Simulation summary

tetragonal lanthanum iridium platinum silicide (LaIrPtSi2) (No. 129); DFT (r2SCAN); V/N: 17.9 A^3/atom
Ag2GeTe3 (Imm2); DFT (PBEsol); V/N: 30.3 A^3/atom
monoclinic calcium yttrium oxide (Ca2YO3) (No. 12); DFT (PBEsol); V/N: 13.4 A^3/atom
tetragonal intermetallic SrPtAgGa2 (No. 129); PET-OMat-S (machine-learned potential); V/N: 21.4 A^3/atom
monoclinic calcium fluorotitanate (No. 12); DFT (r2SCAN); V/N: 17.5 A^3/atom [lab value: CaTiF6 (R-3m): volume 16.99 Å³/atom (diffraction)]
tetragonal AlIn2AsSb2 (No. 119); DFT (PBEsol); V/N: 30.6 A^3/atom
monoclinic Sr8TeSe3H8 (No. 12); PET-OMat-S (machine-learned potential); V/N: 21.1 A^3/atom
Mg6Zr3Sc5 (Amm2); SOGGA11; V/N: 24.8 A^3/atom
monoclinic thorium zirconium titanium oxide (ThZrTiO6) (No. 8); SG4; V/N: 13.6 A^3/atom
Mg2Pt (I4/mcm); DFT (PBEsol); V/N: 18.6 A^3/atom
HfPt6Al (P4/mmm); SevenNet-l3i5 (machine-learned potential); V/N: 15.8 A^3/atom
orthorhombic Cd3Se2Te (No. 44); hybrid DFT (HSE06); V/N: 31.0 A^3/atom
orthorhombic Ru3ZrHf2Ge2Si (No. 38); MACE-MPA-0 (machine-learned potential); V/N: 16.2 A^3/atom
Fe2Pd8Ag (C2/m); DFT (PBEsol); V/N: 14.3 A^3/atom
rhombohedral Ge4S2SeTe (No. 160); hybrid DFT (HSE06); V/N: 23.1 A^3/atom
Ag7AuAlGeSb (Cm); SOGGA11; V/N: 18.9 A^3/atom